[PBEsol] Na₂KAt₃ [P-3m1]: ε(0) = 7.2
[AM05] K2NiF4-type Sr₂TiO₄: calculated VBM–CBM gap = 2.03 eV [experiment: band gap = 3.25 eV (powder, photoelectrochemical photocurrent spectrum)]
[r2SCAN] La₂Zn₂PSbO₂ [P4mm], +3% uniaxial strain along [100]: energy relative to the unstrained structure = 7.436 meV/atom, σ (uniaxial, tension positive) = 3.922 GPa
[r2SCAN+D3(BJ)-ATM] NaBiHf₂O₆ [R3], +3% uniaxial strain along [11-20], other dimensions held: average ε∞ = 4.554, long-wavelength index of refraction (isotropic average) = 2.134
[HSE06] Ta₂GaB [P6₃/mmc]: cell volume per atom = 14.9 Å^3/atom
[r2SCAN] WNbC₂ [Pmm2], on the lattice of WMoC2: density of electronic states g(E) within roughly 0.2 eV on either side of the Fermi level = 0.565 states/eV per atom, Fermi velocity averaged over the Fermi surface = 4.012 10⁵ m/s
[r2SCAN] InGaAsBi [P3m1], on the lattice of InGaPBi: lowest Γ-point phonon frequency excluding acoustic modes (imaginary reported as negative) = 29.12 1/cm
[HSE06] PtPb₂ [Fm-3m]: calculated VBM–CBM gap = 0.00 eV
[MACE-MPA-0 (machine-learned potential)] SrGa₂O₄ [P2₁]: heat of formation = -2.39 eV per atom
[HSE06] ordered YAgSe₁.₅S₀.₅ [Cm]: calculated minimum direct band gap = 2.726 eV
[HSE06] Sn₂Ge₅C [Cmm2], -0.8% biaxial strain in the (100) plane: density of electronic states g(E) within roughly 0.2 eV on either side of the Fermi level = 0.066 states/eV per atom, energy relative to the unstrained structure = 1.494 meV/atom, mean in-plane normal stress in the tension-positive convention = -1.361 GPa
[r2SCAN] K₄HClBr₂ [P2/m], +1.5% biaxial strain in the (001) plane: cell volume per atom = 32.5 Å^3/atom